First-principles data

VP₄ (C2/c, monoclinic) ((100) biaxial strain, ε = -2.4%) was studied in PET-OMat-S (machine-learned potential) (remark: without LO-TO splitting), where its maximum zone-center phonon frequency (no LO-TO splitting) equals 481 cm^-1. Within DFT-PBEsol, Hf₃RuCd₂ (P4/mmm, tetragonal) (remark: without LO-TO splitting) is found to have a maximum zone-center phonon frequency (no LO-TO splitting) of 167 cm^-1. La₃Bi₆SbAs₂ (C2/m, monoclinic) was studied in PET-OMat-S (machine-learned potential) (remark: doubtful: it relaxed to a cell whose proportions differ from the given one's by over 8%; without LO-TO splitting), where its maximum zone-center phonon frequency (no LO-TO splitting) equals 140 cm^-1. ScZrBi (P4/nmm, tetragonal) was studied in DFT-PBEsol (remark: without LO-TO splitting), where its maximum zone-center phonon frequency (no LO-TO splitting) equals 236 cm^-1. Pd4Al3 (Immm) was studied in EAM (force field) (remark: doubtful: it relaxed to a cell whose proportions differ from the given one's by over 8%; without LO-TO splitting), where its maximum zone-center phonon frequency (no LO-TO splitting) equals 282 cm^-1. beta-MoB ((010) biaxial strain, ε = +1%) was studied in optB88-vdW (remark: without LO-TO splitting), where its maximum zone-center phonon frequency (no LO-TO splitting) equals 618 cm^-1. Within hybrid DFT (HSE06), MoCrN (P4/nmm, tetragonal) (lattice fixed to that of NbCrN) (remark: without LO-TO splitting) is found to have a maximum zone-center phonon frequency (no LO-TO splitting) of 547 cm^-1. Within PET-MAD-S 1.6 (machine-learned potential), ScCuPb (F-43m, cubic) (lattice fixed to that of ScAuPb) (remark: without LO-TO splitting) is found to have a maximum zone-center phonon frequency (no LO-TO splitting) of 157 cm^-1. TiS (P-6m2) was studied in DFT (LDA) (remark: without LO-TO splitting), where its maximum zone-center phonon frequency (no LO-TO splitting) equals 396 cm^-1. ScInZnSe₃ (Cmcm, orthorhombic) ((010) biaxial strain, ε = +2%) was studied in DFT-PBEsol (remark: without LO-TO splitting), where its maximum zone-center phonon frequency (no LO-TO splitting) equals 251 cm^-1. NaScAg₂Cl₆ (R3, rhombohedral) was studied in PET-OMAD-S (machine-learned potential) (remark: without LO-TO splitting), where its maximum zone-center phonon frequency (no LO-TO splitting) equals 284 cm^-1. HfV₃C₄ (Pmm2, orthorhombic) was studied in hybrid DFT (HSE06) (remark: without LO-TO splitting), where its maximum zone-center phonon frequency (no LO-TO splitting) equals 736 cm^-1. Mo₃WO₁₂ (Cm, monoclinic) (at a pressure of 2 GPa) was studied in DFT-PBEsol (remark: without LO-TO splitting), where its maximum zone-center phonon frequency (no LO-TO splitting) equals 1021 cm^-1. B2BrI5 (Pm) (at 6 GPa) was studied in r2SCAN+D3(BJ) (remark: without LO-TO splitting), where its maximum zone-center phonon frequency (no LO-TO splitting) equals 768 cm^-1. Within DFT-PBEsol, NaLiTe (P4/nmm, tetragonal) (remark: without LO-TO splitting) is found to have a maximum zone-center phonon frequency (no LO-TO splitting) of 362 cm^-1. Within SevenNet-l3i5+D3(BJ) (machine-learned potential), RbLiMg₃O₄ (Cm, monoclinic) (remark: without LO-TO splitting) is found to have a maximum zone-center phonon frequency (no LO-TO splitting) of 615 cm^-1. Within DFT-PBEsol, TaPd₆Zn (P4/mmm, tetragonal) (remark: without LO-TO splitting) is found to have a maximum zone-center phonon frequency (no LO-TO splitting) of 222 cm^-1. Within SevenNet-l3i5 (machine-learned potential), Li₂RuIn (F-43m, cubic) (remark: without LO-TO splitting) is found to have a maximum zone-center phonon frequency (no LO-TO splitting) of 320 cm^-1. Within DFT (r2SCAN), CsRbH₂Te₂ (Pm, monoclinic) (remark: without LO-TO splitting) is found to have a maximum zone-center phonon frequency (no LO-TO splitting) of 2072 cm^-1. Within rev-vdW-DF2, GeH₃Cl (Cmc2₁, orthorhombic) (at a pressure of 4.5 GPa) (remark: without LO-TO splitting) is found to have a maximum zone-center phonon frequency (no LO-TO splitting) of 2179 cm^-1. Within optPBE-vdW, ZrW₂S₅Se (Cm, monoclinic) (remark: without LO-TO splitting) is found to have a maximum zone-center phonon frequency (no LO-TO splitting) of 409 cm^-1. Within DFT-PBEsol, HgScAu₂Si₂ (P-6m2, hexagonal) (+4.5% (0001) biaxial strain, out-of-plane dimension fixed) (remark: without LO-TO splitting) is found to have a maximum zone-center phonon frequency (no LO-TO splitting) of 266 cm^-1. Within WC, ZrRuTe (F-43m, cubic) (remark: without LO-TO splitting) is found to have a maximum zone-center phonon frequency (no LO-TO splitting) of 214 cm^-1. Sr₂Zn₄AlGaGe₂ (Amm2, orthorhombic) was studied in DFT-PBEsol (remark: without LO-TO splitting), where its maximum zone-center phonon frequency (no LO-TO splitting) equals 323 cm^-1. NaAg3ZrSe4 (P-43m) was studied in DFT (r2SCAN) (remark: without LO-TO splitting), where its maximum zone-center phonon frequency (no LO-TO splitting) equals 269 cm^-1. Within DFT-PBEsol, Mg₂GeSiAs₄ (I-4, tetragonal) (lattice fixed to that of Mg₂SnSiAs₄) (remark: without LO-TO splitting) is found to have a maximum zone-center phonon frequency (no LO-TO splitting) of 353 cm^-1. CaLaNi (Cmcm, orthorhombic) was studied in DFT (r2SCAN) (remark: without LO-TO splitting), where its maximum zone-center phonon frequency (no LO-TO splitting) equals 163 cm^-1. In4BiSb3 (I4mm) (at 2 GPa) was studied in DFT (LDA) (remark: without LO-TO splitting), where its maximum zone-center phonon frequency (no LO-TO splitting) equals 150 cm^-1. Within DFT (r2SCAN), BiSbO₄ (Cmc2₁, orthorhombic) (remark: without LO-TO splitting) is found to have a maximum zone-center phonon frequency (no LO-TO splitting) of 809 cm^-1. Experimentally, BiSbO4 (C2/c) has a highest zone-centre phonon of 783 cm⁻¹ (powder, Raman). Within DFT (r2SCAN), Cd2ZnSTe2 (I-4m2) (remark: without LO-TO splitting) is found to have a maximum zone-center phonon frequency (no LO-TO splitting) of 244 cm^-1. Within DFT (LDA), XeF2 (I4/mmm) (at 4 GPa) (remark: without LO-TO splitting) is found to have a maximum zone-center phonon frequency (no LO-TO splitting) of 506 cm^-1. Y3Ru2Ni (P4/mmm) (+1% biaxial strain in the (110) plane) was studied in DFT (r2SCAN) (remark: without LO-TO splitting), where its maximum zone-center phonon frequency (no LO-TO splitting) equals 216 cm^-1.